Calculated properties

Formula & Symmetry & expt. & Theory & Remark & Result \\
\hline
cubic Na (100)/orthorhombic Cu$_3$Sn (001) & - & - & r2SCAN+rVV10 & - & separation work 1.32 J m-2; smallest cross-interface atomic separation 2.82 angstrom; contact potential difference Φ(Na) − Φ(Cu$_3$Sn) -1.96 eV \\
hexagonal Y$_5$Si$_3$ (0001)/tetragonal Mn$_2$Au (110) & - & - & r2SCAN+rVV10 & - & separation work 2.35 J m-2; smallest cross-interface atomic separation 2.51 angstrom; contact potential difference Φ(Y$_5$Si$_3$) − Φ(Mn$_2$Au) -1.12 eV \\
cubic NaBr (100)/cubic KMnF$_3$ (100) & - & - & r2SCAN+rVV10 & - & separation work 0.671 J m-2; smallest cross-interface atomic separation 2.50 angstrom; interfacial dipole 1.22 eV \\
rhombohedral CaSnO$_3$ (01$\bar{1}$2)/cubic GaP (110) & - & - & r2SCAN+rVV10 & - & separation work 1.25 J m-2; smallest cross-interface atomic separation 1.91 angstrom; interfacial dipole -1.85 eV \\
CoMn on amorphous ZrO2 & - & - & r2SCAN with HSE06 band edges & a learned potential made the glass; doubtful & hole injection barrier 3.65 eV \\
orthorhombic ZrO$_2$ (100) with a cubic MgTe$_2$ (100) overlayer & - & - & r2SCAN+rVV10 with HSE06 band edges & - & valence-band edge of MgTe$_2$ above that of ZrO$_2$ 3.42 eV; conduction-band edge of MgTe$_2$ above that of ZrO$_2$ -0.340 eV \\
ScFe2Si2 & Pbcm & volume = 13.44 Å³/atom (diffraction) & r²SCAN & - & atomic volume 13 Å3/atom \\
orthorhombic ZrPtGe (001)/cubic Al (100) & - & - & r2SCAN+rVV10 & - & separation work 3.71 J m-2; smallest cross-interface atomic separation 2.36 angstrom; contact potential difference Φ(ZrPtGe) − Φ(Al) 0.481 eV \\